We ran DFT (r2SCAN) on Sr3SiO (space group Pnma) and found that its r2SCAN+rVV10 band gap at 300 K is 0.50 eV. When it is measured, the band gap is 0.84 eV (powder, diffuse reflectance).
When Ga2S3 (space group Cm) is calculated with DFT (r2SCAN), the r2SCAN+rVV10 band gap at 300 K is 1.54 eV. Measurements on Ga2S3 (Cc) find a band gap of 3.2 eV.
When ordered CdTe0.75Se0.25 (space group #215) is calculated with DFT (r2SCAN), the r2SCAN+rVV10 band gap at 300 K is 0.91 eV.
When CdTe (space group P6422) is calculated with DFT (r2SCAN), the r2SCAN+rVV10 band gap at 300 K is 0.55 eV. When CdTe (F-43m) is measured, the band gap is 1.4 eV (298 K, direct).
When RbNbTe2 (space group #187) is calculated with DFT (r2SCAN), the r2SCAN+rVV10 band gap at 300 K is 0.69 eV.